Ta3MoSi2C2 (P3m1, no. 156), same cell size and shape as Ta3MoGa2C2; PBEsol; resistivity from phonons at 300 K (in the basal plane) 33.83 μΩ cm; resistivity from phonons at 300 K (along c) 80.19 μΩ cm; electron-phonon coupling constant λ 0.789; electrons' mean free path at 300 K 3.425 nm
chalcopyrite AgInTe2, ε_[110] = +0.75%, uniaxial; HSE06; volume 34.3 Å³/atom [lab value: unstrained AgInTe2 (I-42d): volume 33.02 Å³/atom (diffraction)]
Ga3Al2As2Sb3 (R3m, no. 160); LDA (remark: doubtful: the gap is so narrow that the bands may be inverted); electron effective mass 0.04 m_e
Ba2ZnF6 (P-3m1, no. 164); SevenNet-0+D3(BJ) (machine-learned potential); shear modulus (Hill average) 30.17 GPa; Young's modulus (Hill average) 79.51 GPa; elastic constant C11 107.8 GPa; elastic constant C12 49.40 GPa; elastic constant C13 58.13 GPa; elastic constant C33 108.5 GPa
ordered Mg0.5Hg0.5Te (P-4m2, no. 115); r2SCAN (remark: doubtful: two programs disagree under PBEsol); lattice thermal conductivity along the c axis at 300 K 1.290 W/(m K)
TlMgGaI2Br4 (C2); AM05; hole mass (harmonic mean over directions) 0.855 m_e
Al5P3As2 (R3m); PBEsol; computed band gap 1.16 eV
RbNaPdC2 (P3m1, no. 156); PBEsol (remark: doubtful); hole mass (harmonic mean over directions) 0.751 m_e
In4P2AsSb (P3m1, no. 156), ε_biax = -2% in the (0001) plane; LDA; energy relative to the unstrained cell 8.873 meV/atom; mean in-plane stress, positive in tension -2.601 GPa
Y2ZnGa (P4/mmm); r2SCAN; density of states within about 0.2 eV of the Fermi level 0.595 states/eV per atom; mean Fermi velocity 3.915 10⁵ m/s; Drude plasma energy (mean over directions) 3.750 eV; Drude plasma energy (in the basal plane) 3.917 eV; Drude plasma energy (along c) 3.392 eV; resistivity times mean free path, ρλ (mean over directions) 17.98 10⁻¹⁶ Ω m²
In2Ga2BAs5 (I-4m2), +4.5% uniaxial strain along [110]; PBEsol; lowest optical phonon at the zone centre (negative if imaginary) 43.29 cm⁻¹
CsLi2Sb (R-3m, no. 166); AM05; computed smallest direct gap 0.671 eV
Rb2KTlCl4 (P2/m, no. 10); N12 (remark: without LO-TO splitting); highest zone-center phonon 157 cm-1
PtInSi (F-43m, no. 216); SG4; density of states within about 0.2 eV of the Fermi level 0.343 states/eV per atom; mean Fermi velocity 9.270 10⁵ m/s; shear modulus (Hill average) 17.73 GPa; Young's modulus (Hill average) 50.91 GPa; elastic constant C11 164.6 GPa; elastic constant C12 116.1 GPa
ZrTeS4 (P2/m, no. 10), [100], [010] shear strain component = +1.8%; LDA (remark: without LO-TO splitting); highest zone-center phonon 319 cm-1
ordered Ta0.5Nb0.5W (Pm, no. 6); PBEsol; formation energy -0.06 eV/atom
ScCuGe (P-62m, no. 189); PBEsol; formation energy -0.72 eV/atom
Al2GaAs3 (R3, no. 146); PBEsol; formation energy -0.39 eV/atom
TaW (Pmm2, no. 25); PBEsol; volume 16.9 Å³/atom
Ni2Ga2Al (P-3m1, no. 164); r2SCAN; volume 13.5 Å³/atom
TeO2 (Fdd2, no. 43), ε_biax = +2% in the (001) plane; r2SCAN; longest distance from Te to its first shell of neighbours 2.150 Å; strain normal to the (001) plane -1.785 %
RhGeO4 (Cmmm), +2% uniaxial strain along [010], other dimensions held; vdW-DF3-opt1; density of states within about 0.2 eV of the Fermi level 0.510 states/eV per atom; energy relative to the unstrained cell 6.555 meV/atom; uniaxial stress, positive in tension 9.998 GPa
Ti2Ru (Cmcm, no. 63); HSE06; density of states within about 0.2 eV of the Fermi level 0.572 states/eV per atom
InAlPSb (R3m); r2SCAN; volume 27.3 Å³/atom